First-principles data

Task: estimate the revPBE0 result for tetragonal Bi2O2Se (I4/mmm, no. 139) (-2.4% uniaxial strain along [100]).
Answer: computed direct gap E_g,dir 2.830 eV

Q: What does sX-LDA give for triclinic AlIn2Se3 (P1, no. 1) (+2.4% uniaxial strain along [010])?
A: The computed direct gap E_g,dir is 1.251 eV.

Task: estimate the B1WC result for orthorhombic Zn2Hg2SSe2Te (Amm2, no. 38) (remark: doubtful: the gap is so narrow that the bands may be crossed or inverted).
Answer: computed direct gap E_g,dir 0.083 eV

Q: What does M08-SO give for Mg2CdZnTe4 (I-42m) (+2% biaxial strain in the (001) plane, other dimensions held)?
A: The computed direct gap E_g,dir is 3.387 eV.

Task: estimate the GW (G₀W₀@HSE06) result for monoclinic ordered Ba0.5Sr0.5O2 (C2/m, no. 12) (at 12 GPa).
Answer: computed direct gap E_g,dir 5.055 eV and median optical excitation energy 13.14 eV

Q: What does MN15 give for Te2SeSO8 (Cm) (+0.5% uniaxial strain along [010])?
A: The computed direct gap E_g,dir is 6.195 eV.

Q: What does GLLB-SC give for monoclinic C2H3AgClN (P2_1/m, no. 11) (at 1.5 GPa)?
A: The computed direct gap E_g,dir is 5.429 eV.

As measured, Mg0.5Zn0.5O (alloy, P63mc) has a band gap of 4.5 eV (film).
Task: estimate the evGW@r2SCAN result for tetragonal ordered Mg0.5Zn0.5O (I-42d, no. 122) (+1.5% biaxial strain in the (001) plane).
Answer: computed direct gap E_g,dir 5.001 eV

Q: What does AM05 give for FeBiTe (P21/c) (on the lattice of FeSbTe)?
A: The computed direct gap E_g,dir is 0.446 eV.

Task: estimate the GW (G₀W₀@r2SCAN) result for monoclinic Sr2Cu2ZrSe5 (C2/m, no. 12) (+3% uniaxial strain along [010]).
Answer: computed direct gap E_g,dir 0.796 eV

Q: What does r2SCAN0 give for trigonal CsYCdCl6 (P312, no. 149)?
A: The computed direct gap E_g,dir is 6.695 eV.

Task: estimate the GW (G₀W₀@PBEsol) result for rhombohedral AsCl3 (R-3, no. 148).
Answer: computed direct gap E_g,dir 6.383 eV

Task: estimate the r2SCAN result for orthorhombic Ag3Zn6Ga2BO12 (I222, no. 23) (+1.5% biaxial strain in the (010) plane).
Answer: computed direct gap E_g,dir 0.497 eV

Q: What does MS-PBEl give for vacancy-ordered double perovskite Cs2TeBr6 (Fm-3m, no. 225)?
A: The computed direct gap E_g,dir is 2.602 eV.

Q: What does HSE06 give for tetragonal SrPbIn2Al2Te8 (P422, no. 89)?
A: The computed direct gap E_g,dir is 1.650 eV and the harmonic mean of the directional hole effective masses is 0.575 m_0.

Q: What does PBEsol give for In2Si2O7 (C2/m) (at 3 GPa)?
A: The computed direct gap E_g,dir is 3.009 eV.